| Formula | Space group | System | Functional | Remark | Theoretical band-gap energy [eV] | experiment |
|---|---|---|---|---|---|---|
| Al4SiC4 | P63mc | +2.25% uniaxial strain along [11-20], other dimensions held | r²SCAN | - | 1.28 | unstrained Al4SiC4 (hexagonal wurtzite-type Al4SiC4, P63mc): band gap 2.5 eV (phase modulated spectroscopic ellipsometry) |
| SiCl3 | #148 | - | LAK | - | 5.82 | - |
| Cd3SnS2Te2 | P3m1 | at 6 GPa | LC-ωPBE+SOC | - | 4.23 | - |
| Ti6Mn4FeRu | I4/mmm | - | LDA | - | 0.00 | - |
| YNaSeTe | #160 | - | mTASK | - | 2.70 | - |
| TaRbSCl4 | #5 | (010)-plane biaxial strain: +2% | HSE06 | - | 3.47 | - |
| double perovskite Ba2MgWO6 | Fm-3m | - | r2SCANh | - | 4.13 | - |
| Ti4C3 | R3m | on the lattice of Mo4C3 | BEEF-vdW | - | 0.00 | - |
| Pt3TiS3Se5 | #6 | - | vdW-DF3-opt1 | doubtful: the gap is so narrow that the bands may be crossed or inverted | 0.09 | - |
| Mo3WTe8 | #44 | (010)-plane biaxial strain: +3% | HSE06 | - | 0.79 | - |
| In5CuY | #123 | - | r²SCAN | - | 0.00 | - |
| MgAg2SnSe4 | I-42m | - | LDA | - | 0.00 | - |
| AlTa6Ge | #200 | - | r²SCAN | - | 0.00 | - |
| MoPt2 | Immm | -3% uniaxial strain along [010] | HSE06 | - | 0.00 | - |
| GaTaHf | #46 | - | HSE06 | - | 0.00 | - |
| Zr3MnO | Pm-3m | -3% uniaxial strain along [110] | BEEF-vdW | - | 0.00 | - |
| CdV2Cl6 | #12 | - | HSE06+D3(BJ) | not the ground state | 3.37 | - |
| VPdNi2Ge2 | P4mm | - | HSE06 | - | 0.00 | - |
| Ti2N2O | #139 | fixed Hf2N2O cell | r²SCAN | - | 1.08 | - |
| TaScMg2O6 | #146 | (0001)-plane biaxial strain: +1.5% | r²SCAN | - | 4.94 | - |
| SnPtS2TeSe | C2/m | -1.2% uniaxial strain along [010] | r2SCAN+D3(BJ)-ATM+SOC | - | 0.65 | - |
| TiSiC2 | #31 | - | HSEsol | - | 1.72 | - |
| Fr2ZnH4 | I4/mmm | - | AM05+SOC | - | 1.12 | - |
| AuAg3TeSe | #146 | (0001)-plane biaxial strain: +0.8% | M08-HX | - | 3.69 | - |
| Zn4KP3 | #166 | - | PBEsol | - | 0.32 | - |
| Nb2Ag4TlKS8 | #6 | - | HSE06 | - | 2.71 | - |
| vanadium trialuminide (VAl3) | #221 | pressurized to 12 GPa | r2SCAN+SOC | - | 0.00 | VAl3 (I4/mmm) at ambient pressure: band gap 0 eV (metallic, no gap) |
| K2Li4BiSb | Pmm2 | -1.5% uniaxial strain along [001] | HSE06 | - | 1.12 | - |
| germanium(IV) oxide (GeO2) | #70 | - | TASK | - | 4.03 | GeO2 (rutile, P42/mnm): band gap 4.68 eV (10 K, optical absorption) |
| CdMgS2 | #166 | - | MGGAC | - | 2.01 | - |
| InGa3AlP5 | R3m | - | HSE06 | - | 1.92 | - |
| Al2Ga3AsSb4 | #44 | -1.5% [010] uniaxial strain | r2SCAN+D4 | - | 0.63 | - |